tetragonal InLaN₂ (space group P4/mmm, no. 123)
functional: WC
DOS within ~0.2 eV of E_F: 0.339 states/eV per atom
average band velocity magnitude at E_F: 3.117 10⁵ m/s

tetragonal cadmium indium selenide (space group P-42m, no. 111), (001) biaxial strain, ε = +0.5%
functional: r²SCAN
volume per atom: 29.5 Å³ per atom

cubic strontium tin oxide (space group Pm-3m, no. 221)
functional: HSE06
theoretical band gap E_g: 3.22 eV
observed: SrSnO3 (Pnma): optical gap = 4.1 eV (roughly, an indirect gap, at an unstated temperature)

rhombohedral RuLaSrBaO₆ (space group R3, no. 146), -4.5% biaxial (0001) strain at constant perpendicular cell length
functional: PBE
mean nearest-neighbour (NN) spacing: 2.086 Å
d_min(Ba–first shell): 2.593 Å
d_max from Ba to its first coordination shell: 3.037 Å

titanium(IV) oxide-B
functional: Buckingham (force field)
bulk modulus B: 184 GPa
observed: TiO2 (tetragonal): bulk modulus = 210.2 GPa (single crystal, 293 K, Reuss value from single-crystal elastic constants)

double perovskite barium yttrium niobate, (111) biaxial strain, ε = +1%
functional: LDA
remark: doubtful: the result may have an error that comes from the set-up or the analysis
m_h* (harmonic average over directions): 1.452 m_e

wurtzite gallium monoarsenide (space group P6₃mc, no. 186), shear strain of +6.75% between the [11-20] and [1-100] directions
functional: PBE
theoretical band gap E_g: 0.25 eV
observed: unstrained GaAs (F-43m): band gap = 1.42 eV (300 K)

CuSnO2 (space group I4mm)
functional: LDA
remark: doubtful
magnetic moment: 0.00 μB/atom

tetragonal NbHfSr₂O₆ (space group P4/mmm, no. 123)
functional: PBE
mass per unit volume: 6.516 g/cm3
mean nearest-neighbour (NN) spacing: 2.210 Å
lattice parameter along the a axis: 5.805 Å
c-axis length: 4.103 Å
mean bond length between the Hf site and its 6 nearest neighbours: 2.068 Å

orthorhombic WTa₂ZrC₄ (space group Cmmm, no. 65), (010) biaxial strain, ε = +2%
functional: r²SCAN
theoretical band gap E_g: 0.00 eV

trigonal Al₂PAs (space group P3m1, no. 156), +3% uniaxial deformation along [0001], cell otherwise fixed
functional: LDA
remark: without LO-TO splitting
highest optical phonon frequency at Γ: 438 cm-1

tetragonal Zn₄SeTe₃ (space group P-4m2, no. 115)
functional: PBEsol
lowest optical phonon frequency at Γ (imaginary shown as negative): 43.78 cm-1

tetragonal RuVN (space group I-4m2, no. 119)
functional: PBE
DOS within ~0.2 eV of E_F: 0.837 states/eV per atom

tetragonal titanium nickelide (space group P4/nmm, no. 129), (001) biaxial strain, ε = +1%
functional: PBEsol
N(E_F): 1.212 states/eV per atom
average band velocity magnitude at E_F: 2.072 10⁵ m/s
strain-induced change in total energy: 1.814 meV per atom

trigonal ReMo₃S₇Se (space group P3m1, no. 156)
functional: LDA
DOS within ~0.4 eV of E_F: 0.273 states/eV per atom
near-E_F spin polarization: 5.21 %
maximum site-projected spin moment: 0.151 μB

Al6P5As (space group P3m1), +2% biaxial strain in the (0001) plane
functional: HSE06@PBE
theoretical minimum direct band gap: 2.904 eV

LuNi2Ge2 (space group I4/mmm)
functional: PBE
DOS within ~0.2 eV of E_F: 0.648 states/eV per atom

monoclinic ReMo₃S₇Te (space group Cm, no. 8), (100) biaxial strain, ε = +2.25%
functional: PBE+D3(BJ)
DOS within ~0.4 eV of E_F: 0.258 states/eV per atom
strain-induced change in total energy: 11.50 meV per atom
avg. in-plane stress (+ = tension): 4.379 GPa

monoclinic NiCo₂FeB₂ (space group Cm, no. 8), (001) biaxial strain, ε = -1%
functional: PBE
DOS within ~0.2 eV of E_F: 1.015 states/eV per atom
near-E_F spin polarization: -51.98 %
maximum site-projected spin moment: 2.133 μB
strain-induced change in total energy: 2.203 meV per atom
avg. in-plane stress (+ = tension): -3.709 GPa

4H-zinc monosulfide (space group P6₃mc, no. 186), initially P63mc, polymorph 2
functional: rev-vdW-DF2
theoretical band gap E_g: 2.08 eV
observed: band gap = 3.85 eV (4H)

hexagonal BiCd₂ (space group P6₃/mmc, no. 194), at a pressure of 6 GPa
functional: PBE
DOS within ~0.2 eV of E_F: 0.439 states/eV per atom

orthorhombic CoMgO₂ (space group Pmmm, no. 47), +2% biaxial (100) strain at constant perpendicular cell length
functional: LDA
maximum site-projected spin moment: 2.247 μB
strain-induced change in total energy: 9.760 meV per atom
avg. in-plane stress (+ = tension): 9.092 GPa

rhombohedral InScN₂ (space group R-3m, no. 166)
functional: PBE
E_form: -0.78 eV per atom

monoclinic In₂PAs (space group Pm, no. 6), (001) biaxial strain, ε = +1%
functional: PBE
strain-induced change in total energy: 1.782 meV per atom
avg. in-plane stress (+ = tension): 1.139 GPa